Calculations on KAgTe$_2$ (P4/mbm) with HSEsol yield a calculated band gap of 0.6 eV.

With HSE06, we obtain for Sr$_2$Fe$_2$OS$_2$F$_2$ (I4/mmm) a calculated band gap of 2.9 eV.

Calculations on CsPd$_4$As$_2$ (R-3m) with r2SCAN yield a calculated band gap of 0.0 eV.

With HSE06, we obtain for CaHfPt$_2$Sb$_2$ (P-4m2) a calculated band gap of 0.9 eV.

With r2SCAN, we obtain for Ni4GeSi3 (Pm) a calculated band gap of 0.0 eV.

With HSE06, we obtain for Bi$_2$B$_2$O$_3$Te$_3$ (R32) a calculated band gap of 1.4 eV.

Calculations on K3NaBe2F8 (P-3m1) with GW (G₀W₀@r²SCAN) yield a calculated band gap of 12.2 eV.

Calculations on Cs3PaO4 (I-4m2) with HSE06 yield a calculated band gap of 2.9 eV.

Calculations on Tl$_2$AgAuS$_2$ (P-1) with HSE06 yield a calculated band gap of 0.5 eV.

With r²SCAN+D4, we obtain for S$_2$O$_3$Cl$_4$ (P-1) a calculated band gap of 2.8 eV.

With an optimally tuned hybrid with spin-orbit coupling, we obtain for cubic RbMgF$_3$ a calculated band gap of 12.9 eV.

With r²SCANh, we obtain for Sr$_2$GaTaO$_6$ (I4/m) a calculated band gap of 5.5 eV.

With HSE06, we obtain for TiI2F2 (R3) a calculated band gap of 2.0 eV.

With HSE06, we obtain for Rb3LuV2O8 (P-3m1) a calculated band gap of 5.0 eV.

Calculations on RbMoRe2As3 (P21/m) with HSE06 yield a calculated band gap of 0.6 eV.

Calculations on YP$_5$ (P2$_1$/m) with HSE06 yield a calculated band gap of 0.7 eV.

Calculations on Ca$_2$BC$_2$N$_2$(CN) (R3m) with r²SCAN+rVV10 yield a calculated band gap of 1.2 eV.

With HSE06, we obtain for K2Al2As2O7 (R-3m) a calculated band gap of 5.8 eV.

Calculations on HgAuSBr (Pmma) with HSE06+D3 yield a calculated band gap of 1.6 eV.

Calculations on NaNbN$_2$ (R-3m) with r2SCAN yield a calculated band gap of 1.3 eV.

Calculations on RbNbO$_3$ (I4/m) with r2SCAN yield a calculated band gap of 4.9 eV.

With DD-r²SCANH with spin-orbit coupling, we obtain for CsGaCl4 (I41/a) a calculated band gap of 8.2 eV.

With r²SCAN0, we obtain for CsBeF$_3$ (Ama2) a calculated band gap of 9.9 eV.

Calculations on CuAuTe$_4$ (P2/c) with HSE06 yield a calculated band gap of 0.0 eV.

Calculations on KCuFe$_2$O$_4$ (C2) with r2SCAN yield a calculated band gap of 1.8 eV.

With r2SCAN, we obtain for CsLi$_3$Zn$_2$Se$_4$ (Imm2) a calculated band gap of 2.4 eV.

As measured, LiGaO2 (Pna21) has an optical gap of 5.6 eV (at an unstated temperature, on a sample made by ion exchange). Calculations on β-LiGaO$_2$ with PBE yield a calculated band gap of 3.2 eV.

With HSE06, we obtain for Na$_2$Ag$_4$S$_3$ (C2/m) a calculated band gap of 0.6 eV.

With HSE06, we obtain for La(CN)$_3$ (P6$_3$/m) a calculated band gap of 6.0 eV.

With r2SCAN, we obtain for K8Fe3S8 (C2) a calculated band gap of 1.0 eV.

When ZnMoO4 (wolframite, P2/c) is measured, the band gap is 3.22 eV. With HSE06, we obtain for ZnMoO4 (P3121) a calculated band gap of 5.6 eV.

Calculations on K$_2$NiF$_6$ (Fm-3m) with HSE06 yield a calculated band gap of 4.6 eV.